Calculated properties

Au (Im-3m), (110) surface, 9.3 Å film by AM05 => WF 5.24 eV; vs measured: Au (fcc, Fm-3m): work function = 5.37 eV ((110) face)
PdTa2S2Se4 (C2/m), two-dimensional crystal, 1 layer by PBE+D3(BJ) => WF 5.28 eV
CoFe (R-3m), (11-20) facet, 6.4 Å film by PBE => density of states within about 0.2 eV of the Fermi energy 1.288 states/eV per atom, spin polarization ratio near the Fermi energy -73.54 %, maximum spin magnetic moment on a single atom 2.924 μB
TaNb2C3 (Immm), (001) surface, 19.0 Å film by WC => density of states within about 0.2 eV of the Fermi energy 0.390 states/eV per atom
ordered In0.4Ga0.6As (C2), (100) facet, 4.6 Å film by PBEsol => γ_surf 0.92 J/m2
ordered InAs0.5Sb0.5 (P3m1) by PET-OMAD-S (machine-learned potential) => G_Hill 19.94 GPa, Young's modulus E in the Hill approximation 52.15 GPa, elastic constant C11 71.32 GPa, elastic constant C12 34.52 GPa, elastic constant C13 26.83 GPa, elastic constant C33 87.69 GPa
GdNiSi (P4/nmm), (100) facet, 6.0 Å film by PBEsol => γ_surf 1.50 J/m2
TiNi2Al3 (P-3m1), (10-10) facet, 9.7 Å film by r²SCAN+rVV10 (remark: doubtful: it includes the strain energy of another functional's geometry) => γ_surf 1.66 J/m2
Y2Ru3Ni (R-3m), neutral point defect H_i, 24-atom cell by PBE => density of states within about 0.4 eV of the Fermi energy 0.845 states/eV per atom
Sb2SeSTe (P2/m), point defect Hg_Sb (next to 2 S, 1 Se and 3 Te), 12.5% Hg by PBE+D3(BJ) => a 6.989 angstrom, b-axis length 4.037 angstrom, unit-cell parameter c 9.794 angstrom, avg. dopant–NN distance (6 neighbors) 3.101 angstrom, relative change in volume per atom -0.955 %
Ni2PI (Cm), (010) surface, 3.7 Å film by PBE => WF 4.69 eV
Ta2CS (R-3m), (11-20) surface, 14.6 Å film by r²SCAN => γ_surf 2.11 J/m2
HFeSe2 (Pnnm), under +0.8% of biaxial strain in the (001) plane (on the ordered crystal's own axes) by PW91 => maximum spin magnetic moment on a single atom 0.702 μB
HfZrTiN3 (C2), point defect O_N (site 2 of 3), 1 in 15 by PBEsol => substitutional energy -1.53 eV
ordered Sn0.25Si0.75 (Pmma) by revPBE => density of states within about 0.2 eV of the Fermi energy 0.138 states/eV per atom
ScInN2 (R-3m), (11-20) surface, 6.5 Å film by PBEsol => calculated band gap 0.42 eV
PtNi2Al3 (Cmmm), (100) facet, 8.3 Å film by PBEsol => WF 4.84 eV
TiSnTe4 (P2/m), neutral Ti-on-Sn antisite, 24-atom cell, from the pure elements by LDA => defect formation energy -1.66 eV
MgCu2ZrC2 (P4/mmm) by PBE => density of states within about 0.4 eV of the Fermi energy 0.471 states/eV per atom
ZnS (Cm), Cd substituting for Zn (site 2 of 5), 1 in 15 by PBEsol => calculated max. energy gap near EF 1.981 eV, calculated energy separation between the highest filled and lowest empty states 1.981 eV; vs measured: undoped ZnS (zincblende, F-43m): band gap = 3.8 eV (direct)
MgAg2 (Immm), (001) facet, 17.7 Å film by PBE (remark: doubtful: it includes the strain energy of another functional's geometry) => γ_surf 0.95 J/m2
ordered GaP0.2As0.8 (R3m) by PET-MAD-S 1.6 (machine-learned potential) => G_Hill 41.98 GPa, Young's modulus E in the Hill approximation 103.8 GPa, elastic constant C11 129.3 GPa, elastic constant C12 37.75 GPa, elastic constant C13 29.54 GPa, elastic constant C33 137.9 GPa
scandium aluminate (R3c), (11-20) facet, 5.1 Å film by PBEsol => conduction band minimum below the vacuum level 2.89 eV
TaWN2 (Imm2) by LDA => density of states within about 0.4 eV of the Fermi energy 0.371 states/eV per atom
HfSi4C5 (I-4), B substituting for C (next to 4 Si), 1 in 20 by r²SCAN+rVV10 => calculated max. energy gap near EF 1.580 eV, calculated energy separation between the highest filled and lowest empty states 0.000 eV
InGaAl2P4 (P-42m) by PBE+D3 => calculated max. energy gap near EF 1.475 eV, calculated energy separation between the highest filled and lowest empty states 1.475 eV
Si2CGe (P3m1) by PBEsol => a 3.420 angstrom, unit-cell parameter c 5.926 angstrom, density ρ 3.896 g/cm³, average distance from each atom to its closest neighbor 2.033 angstrom, minimum interatomic distance 1.909 angstrom
GaAl2PAs2 (P3m1), (11-20) facet, 5.9 Å film by HSE06@PBE => E_vac − E_VBM 5.77 eV
ordered PbTe0.5S0.5 (R-3m) by PET-OMAD-S (machine-learned potential) => mean atomic volume 29.4 Å³ per atom
TiPtSTe3 (Pm), two-dimensional crystal, 2 layers by LDA => density of states within about 0.2 eV of the Fermi energy 0.256 states/eV per atom
tungsten diphosphide (Cmc2_1), (010) facet, 22.3 Å film by PBEsol => γ_surf 1.72 J/m2
Hf3Ta9In10 (C2/m) by PBE => ΔEf 0.12 eV per atom